DFT results

[MACE-MPA-0 (machine-learned potential)] MgSc2Pd3 in P4/mmm: V/N = 17.5 Å³ per atom
[OFR2] Mg2Cd3S5 in R-3m: V/N = 18.8 Å³ per atom
[MS-PBEl] ZrZnCu in P-6m2: V/N = 15.9 Å³ per atom
[DFT-PBEsol] V4NiPd in Cmmm, +3% biaxial strain in the (001) plane: V/N = 12.9 Å³ per atom
[DFT-PBEsol] WScO₄ in No. 65: V/N = 11.5 Å³ per atom
[DFT-PBEsol] RhTa₅ in No. 123: V/N = 16.9 Å³ per atom
[DFT-PBEsol] In₂ZnNi₆Sc₃ in No. 71: V/N = 14.3 Å³ per atom
[r²SCAN+rVV10] Ag2CdSnSTe3 in Cm: V/N = 30.7 Å³ per atom
[DFT-r2SCAN] Zr₃GeO₈ in No. 12: V/N = 11.9 Å³ per atom [measured: Zr3GeO8 (I-42m): volume = 10.91 Å³/atom (diffraction)]
[PET-OMAD-S (machine-learned potential)] MgSnHg2S4 in I-42m: V/N = 26.3 Å³ per atom
[DFT-r2SCAN] Bi₂Mg₂Ca in No. 164, under biaxial strain of -1.5% in the (0001) plane: V/N = 29.4 Å³ per atom [measured: unstrained Bi2Mg2Ca (P-3m1): volume = 29.57 Å³/atom (173 K, diffraction)]
[BLYP] PtSi₄C₄Sn in No. 156, under biaxial strain of +0.5% in the (11-20) plane: V/N = 13.8 Å³ per atom
[GFN1-xTB (tight binding)] SnSi₃Ge₄ in No. 6: V/N = 24.2 Å³ per atom
[DFT-r2SCAN] PbAg₂SeTe₂ in No. 36: V/N = 32.7 Å³ per atom
[DFT-r2SCAN] CaLi₂OTe in No. 123: V/N = 17.5 Å³ per atom
[PET-OMat-S (machine-learned potential)] AlIn₃Sb₂Bi₂ in No. 42: V/N = 36.6 Å³ per atom
[MACE-MPA-0 (machine-learned potential)] FeTe in No. 194: V/N = 18.5 Å³ per atom [measured: volume = 17.67 Å³/atom (diffraction)]
[MACE-MPA-0 (machine-learned potential)] La₂OCl in No. 166: V/N = 21.1 Å³ per atom
[MACE-MPA-0 (machine-learned potential)] NbTaBi₂O₈ in No. 3: V/N = 13.9 Å³ per atom
[PET-MAD-S 1.6 (machine-learned potential)] InLiRbCsH₆ in No. 156, under biaxial strain of +1.6% in the (0001) plane: V/N = 17.7 Å³ per atom
[r²SCAN+SOC] Ga₂Ca₃Sr in No. 99: V/N = 31.8 Å³ per atom
[Stillinger-Weber (force field)] Hg5Se4Te in R3m: V/N = 29.2 Å³ per atom
[TM] PdNb₃ in No. 223: V/N = 17.1 Å³ per atom
[DFT-PBEsol] Sn₂PbSSe₂ in No. 164: V/N = 26.1 Å³ per atom
[DFT-r2SCAN] CuNi₄Ta in No. 216: V/N = 11.7 Å³ per atom
[DFT-r2SCAN] Ti4MoIr3 in I4/mmm: V/N = 14.9 Å³ per atom
[GAM] Nb₂MoCN₂ in No. 139: V/N = 11.0 Å³ per atom
[PET-MAD-S 1.6 (machine-learned potential)] Cd₃STe₂ in No. 44: V/N = 31.6 Å³ per atom
[DFT-PBEsol] AlB2-type TiB₂: V/N = 8.4 Å³ per atom [measured: volume = 8.59 Å³/atom (diffraction)]
[PET-MAD-S 1.6+D3(BJ) (machine-learned potential)] TaLi₇O₆ in No. 146: V/N = 9.0 Å³ per atom
[PET-OMat-S (machine-learned potential)] GaZnSrBa in No. 160: V/N = 37.2 Å³ per atom
[DFT-PBEsol] Y2OSeF2 in R-3m: V/N = 15.2 Å³ per atom